DFT results

When zinc blende AlN with Mg on 8.33% of the cation sites and Ge on 8.33% of the cation sites (stress-free, one quasi-random Al40Mg4Ge4N48 cell) is calculated with GGA-PBEsol (remark: not checked against measurements), the unit-cell edge length a is 4.407 Å.
We ran r²SCAN on layered hexagonal (held flat) GaN with Ca on 12.5% of the cation sites and Ge on 12.5% of the cation sites (stress-free, one quasi-random Ga36Ca6Ge6N48 cell) (remark: not checked against measurements) and found that its unit-cell edge length a is 3.400 Å and its c-axis lattice parameter is 4.665 Å.
We ran r²SCAN on layered hexagonal (held flat) AlN with Ca on 16.7% of the cation sites and Ti on 16.7% of the cation sites (clamped to the wurtzite phase's (0001) plane at +3% biaxial strain, one quasi-random Al32Ca8Ti8N48 cell) (remark: not checked against measurements) and found that its unit-cell edge length a is 3.352 Å and its c-axis lattice parameter is 4.424 Å.
When rutile TiO2 with 1 Sr for Ti and 2 Ta for Ti in 16 formula units (lowest arrangement found, stress-free, space group P1, the ideal rutile cell's axes a ≤ b) is calculated with GGA-PBEsol (remark: not checked against measurements; the rutile cell can't hold a distortion that may lower it), the unit-cell edge length a is 4.657 Å, the unit-cell dimension b is 4.661 Å, the c-axis lattice constant is 3.017 Å, the volume per formula unit is 32.74 Å^3 and the maximum lattice angle deviation from 90° is 0.8 deg.
When an anatase cell of 32 TiO$_{2}$ units in which aluminum replaces 2 of the titanium atoms and 1 oxygen atom is missing (lowest in energy of the arrangements tried, relaxed to σ$_{ij}$ = 0, C2/m space group, indexed on the ideal anatase cell with a ≤ b) is calculated with r²SCAN+rVV10 (remark: not checked against measurements), the unit-cell edge length a is 3.750 Å, the unit-cell dimension b is 3.796 Å, the c-axis lattice constant is 9.555 Å, the volume per formula unit is 34.01 Å^3 and the maximum lattice angle deviation from 90° is 0.3 deg.
When lutetium-doped HfO$_{2}$ in the polar Pca2_1 phase, Lu on 6.25% of cation sites with compensating V_O on 1.56% of O sites ((111) film, -2% biaxial strain, one Hf$_{30}$Lu$_{2}$O$_{63}$ SQS) is calculated with LDA (remark: not checked against measurements), the unit-cell edge length a is 5.140 Å, the cell length b is 4.952 Å and the c-axis lattice parameter is 4.999 Å.
When layered hexagonal phase of GaN containing magnesium at 6.25% and molybdenum at 2.08% of the cation sites, constrained to stay flat (fully relaxed, single Ga$_{44}$Mg$_{3}$MoN$_{48}$ SQS) is calculated with GGA-PBEsol (remark: not checked against measurements), the unit-cell edge length a is 3.327 Å and the c-axis lattice parameter is 4.687 Å.
We ran r²SCAN+rVV10 on ZB GaN containing 8.33% iron (cation basis) (fully relaxed, single Ga$_{44}$Fe$_{4}$N$_{48}$ SQS) (remark: not checked against measurements; an electronic state is unsure) and found that its unit-cell edge length a is 4.494 Å.
We ran GGA-PBEsol on rock salt-type AlN:Li,Ti (2.08% Li, 4.17% Ti, relative to all cations) (fully relaxed, single Al$_{45}$Ti$_{2}$LiN$_{48}$ SQS) (remark: not checked against measurements) and found that its unit-cell edge length a is 4.058 Å.
When a (110) MgO/ZnO superlattice in the rock-salt structure (2 and 2 cation planes in turn, stress-free, space group Pmmn, pseudocubic axes a ≤ b) is calculated with LDA (remark: not checked against measurements), the unit-cell edge length a is 4.191 Å, the unit-cell dimension b is 4.191 Å, the c-axis lattice constant is 4.188 Å, the volume per formula unit is 18.39 Å^3 and the maximum lattice angle deviation from 90° is 0.3 deg.
When polar orthorhombic HfO$_{2}$ (space group Pca2_1) with compensating V_O on 1.56% of O sites and La on 6.25% of cation sites, the dopants filling adjacent cation planes normal to the b axis in turn (Hf$_{30}$La$_{2}$O$_{63}$ periodic cell, no epitaxial constraint, relaxed lattice) is calculated with GGA-PBEsol (remark: not checked against measurements), the unit-cell edge length a is 5.259 Å, the cell length b is 5.047 Å and the c-axis lattice parameter is 5.083 Å.
We ran LDA on zinc blende ZnO with Na on 8.33% of the cation sites and compensating vacancies on 4.17% of the O sites (stress-free, one quasi-random Zn44Na4O46 cell) (remark: not checked against measurements) and found that its unit-cell edge length a is 4.520 Å.
We ran GGA-PBEsol on SiO$_{2}$ (space group #92) (α-cristobalite structure) and found that its lattice parameter along the a axis is 5.024 Å and its c-axis lattice parameter is 7.001 Å.
We ran r²SCAN on rock salt AlN with Be on 8.33% of the cation sites and Ti on 8.33% of the cation sites (stress-free, one quasi-random Al40Be4Ti4N48 cell) (remark: not checked against measurements) and found that its unit-cell edge length a is 4.052 Å.
When layered hexagonal phase of AlN containing magnesium at 25% and tantalum at 12.5% of the cation sites, constrained to stay flat (lattice-matched in plane to wurtzite (0001), biaxially strained by -3%, one SQS supercell (Al$_{30}$Mg$_{12}$Ta$_{6}$N$_{48}$)) is calculated with r²SCAN (remark: not checked against measurements), the unit-cell edge length a is 3.125 Å and the c-axis lattice parameter is 4.685 Å.
When SrZrO$_{3}$ (perovskite, 8 f.u. cell, 1 Sc in place of Zr, 1 F in place of O) (most favorable arrangement found, cell and ions relaxed, space group P1, referred to pseudo-cubic axes a ≤ b ≤ c) is calculated with r²SCAN+rVV10 (remark: not checked against measurements), the unit-cell edge length a is 4.096 Å, the unit-cell dimension b is 4.097 Å, the c-axis lattice constant is 4.098 Å, the volume per formula unit is 68.77 Å^3, the mean bridging-anion bond angle between neighbouring octahedra is 155.5 deg and the maximum lattice angle deviation from 90° is 0.4 deg.
We ran GGA-PBEsol on zinc blende Zn$_{0.67}$Mg$_{0.33}$O:Se with Se on 2.08% of anion sites (fully relaxed, single Zn$_{32}$Mg$_{16}$O$_{47}$Se SQS) (remark: not checked against measurements) and found that its unit-cell edge length a is 4.574 Å.
We ran rev-vdW-DF2 on GaS (space group #194) (β-GaS structure) and found that its lattice parameter along the a axis is 3.611 Å and its c-axis lattice parameter is 15.587 Å.
We ran LDA on sphalerite-structure AlN:(Zn,Sn) with 12.5 at.% Zn and 12.5 at.% Sn relative to all cations (fully relaxed, single Al$_{36}$Zn$_{6}$Sn$_{6}$N$_{48}$ SQS) (remark: not checked against measurements) and found that its unit-cell edge length a is 4.432 Å.
When a (001) superlattice of anatase TiO2 and SnO2 (5 and 1 cation planes in turn, stress-free, space group I-4m2, the ideal anatase cell's axes a ≤ b) is calculated with LDA (remark: not checked against measurements), the unit-cell edge length a is 3.764 Å, the unit-cell dimension b is 3.764 Å, the c-axis lattice constant is 9.709 Å and the volume per formula unit is 34.40 Å^3.
When sphalerite-structure GaN:(Ca,Nb) with 16.7 at.% Ca and 8.33 at.% Nb relative to all cations (fully relaxed, single Ga$_{36}$Ca$_{8}$Nb$_{4}$N$_{48}$ SQS) is calculated with r²SCAN+rVV10 (remark: not checked against measurements), the unit-cell edge length a is 4.640 Å.
When rock salt-type AlN:Sr,Zr (8.33% Sr, 8.33% Zr, relative to all cations) (fully relaxed, single Al$_{40}$Sr$_{4}$Zr$_{4}$N$_{48}$ SQS) is calculated with LDA (remark: not checked against measurements), the unit-cell edge length a is 4.203 Å.
We ran r²SCAN on polar o-Hf$_{0.5}$Zr$_{0.5}$O$_{2}$ co-doped on the cation sublattice with Ge (3.12%) and Ce (3.12%) (fully relaxed, single Hf$_{15}$Zr$_{15}$GeCeO$_{64}$ SQS) (remark: not checked against measurements) and found that its unit-cell edge length a is 5.286 Å, its cell length b is 5.053 Å and its c-axis lattice parameter is 5.087 Å.
We ran GGA-PBEsol on rutile TiO2 with 1 Be for Ti and 1 W for Ti in 16 formula units (lowest arrangement found, stress-free, space group P1, the ideal rutile cell's axes a ≤ b) (remark: not checked against measurements; the rutile cell is partly reconstructed; the rutile cell can't hold a distortion that may lower it) and found that its unit-cell edge length a is 4.593 Å, its unit-cell dimension b is 4.643 Å, its c-axis lattice constant is 2.935 Å, its volume per formula unit is 31.29 Å^3 and its maximum lattice angle deviation from 90° is 0.2 deg.
When zinc blende AlN with Mg on 12.5% of the cation sites and Ge on 12.5% of the cation sites (stress-free, one quasi-random Al36Mg6Ge6N48 cell) is calculated with r²SCAN (remark: not checked against measurements), the unit-cell edge length a is 4.415 Å.
When Co (space group Fm-3m) is calculated with RPBE, the lattice parameter along the a axis is 3.555 Å. Experimentally, it has a = 3.537 Å.
We ran GGA-PBEsol on perovskite KNbO3 ((111) film at +2% biaxial strain, space group Cm, pseudocubic axes a ≤ b ≤ c) (remark: not checked against measurements) and found that its unit-cell edge length a is 4.039 Å, its unit-cell dimension b is 4.047 Å, its c-axis lattice constant is 4.047 Å, its volume per formula unit is 66.11 Å^3, its mean bridging-anion bond angle between neighbouring octahedra is 170.4 deg and its maximum lattice angle deviation from 90° is 1.2 deg.
When the rock-salt phase of AlN containing 6.25 at.% Ca (cation basis) with a compensating N-site vacancy fraction of 2.08% (fully relaxed, single Al$_{45}$Ca$_{3}$N$_{47}$ SQS) is calculated with LDA (remark: not checked against measurements), the unit-cell edge length a is 4.074 Å.
We ran LDA on anion-doped polar o-Hf$_{0.5}$Zr$_{0.5}$O$_{2}$ with 3.12% of the anion sites occupied by N and 1.56% of the O sites vacant as charge compensation ((111) film, -2% biaxial strain, one Hf$_{16}$Zr$_{16}$O$_{61}$N$_{2}$ SQS) (remark: not checked against measurements) and found that its unit-cell edge length a is 5.155 Å, its cell length b is 4.966 Å and its c-axis lattice parameter is 5.006 Å.
We ran GGA-PBEsol on Ag3Sn (space group Pmmn) (D0a structure, axes b < c < a) and found that its lattice parameter along the a axis is 5.950 Å, its unit cell dimension b is 4.762 Å and its c-axis lattice parameter is 5.133 Å. Experiment gives it a = 4.78, b = 5.968, c = 5.184 Å (diffraction, on the paper's own axes).
We ran GGA-PBEsol on rutile-structured TiO$_{2}$ with 2 scandium substituted for titanium and 1 missing oxygen atom per 8 formula units (lowest-energy configuration found, (110) film epitaxially strained to SnO$_{2}$, space group Cm, axes of the ideal rutile cell with a ≤ b) (remark: not checked against measurements; for one orientation of the dopants; the film keeps a shear from its dopants' order) and found that its unit-cell edge length a is 4.598 Å, its unit-cell dimension b is 4.661 Å and its c-axis lattice constant is 3.214 Å.
We ran r²SCAN+rVV10 on layered hexagonal phase of AlN containing indium at 4.17% and gadolinium at 4.17% of the cation sites, constrained to stay flat (fully relaxed, single Al$_{44}$In$_{2}$Gd$_{2}$N$_{48}$ SQS) (remark: not checked against measurements) and found that its unit-cell edge length a is 3.339 Å and its c-axis lattice parameter is 4.246 Å.